Calculated properties

When TaO2 (I41/a) is measured, the volume is 11.31 Å³/atom (diffraction). At the LDA+SOC level, TaO2 (P-3m1) shows a volume per atom of 12.1 Å³ per atom.

According to SCAN, rhombohedral InBP$_2$ (R3m, no. 160) (remark: doubtful: it includes the strain energy of another functional's geometry) has a formation energy from the elements of 0.09 eV per atom.